DFT results

GeSe2Sn(110) (space group Cmc2_1), slab thickness = 4.2 Å | HSE06@PBE | theoretical band gap Eg 1.77 eV
BiS3Sb (space group R3m), 2D sheet, 2L | PBE+D3 | theoretical lowest direct bandgap 0.607 eV
NaBiO2 (space group C2/c) | SevenNet-l3i5 (machine-learned potential) | volume 16.0 Å³/atom; vs expt.: volume = 15.60 Å³/atom (diffraction)
Hf6S6SeTe5, 2D sheet | PBEsol | average nearest-neighbour interatomic distance 2.616 Å | z_max − z_min of the atomic positions 3.741 Å | length of lattice vector a 6.439 Å | unit cell dimension b 11.24 Å | average distance between Se and its 3 nearest neighbours 2.660 Å | average distance between Te and its 3 nearest neighbours 2.878 Å
L10 MnGa (space group P4/mmm) | LDA | density of states N(E) averaged over approximately EF ± 0.2 eV 0.498 states/eV per atom | mean carrier speed at the Fermi energy 4.892 10⁵ m/s | spin polarization ratio near the Fermi energy -30.15 % | largest on-site spin moment 2.732 μ_B
Ge3Si2Sn (space group Imm2) | PBE | theoretical E_LUMO − E_HOMO 0.045 eV
orthorhombic platinum silicide(010) (space group Pnma), slab thickness = 7.2 Å | LDA | average nearest-neighbour interatomic distance 2.364 Å | vertical distance between the film's topmost and bottommost nuclei 5.374 Å | closest atom–atom distance 2.337 Å
Mg4HfN4 (space group P-43m) | HSE06 | theoretical largest energy gap near the Fermi level 3.560 eV | theoretical E_LUMO − E_HOMO 3.560 eV
AlGaInP3(010) (space group Imm2), slab thickness = 5.9 Å | BLYP+D3 | ionization potential 4.88 eV
Mo6C5 (space group C2/m), (110) surface, 4.4 Å film | PBE | vacuum work function 3.94 eV
InGaP2 (space group Pmn21), (100) surface, 6.1 Å film | PBEsol+D3(BJ) | ionization potential 5.57 eV
GaInSc4 (space group P-6m2) | MACE-MPA-0 (machine-learned potential) | formation energy from the elements -0.42 eV/atom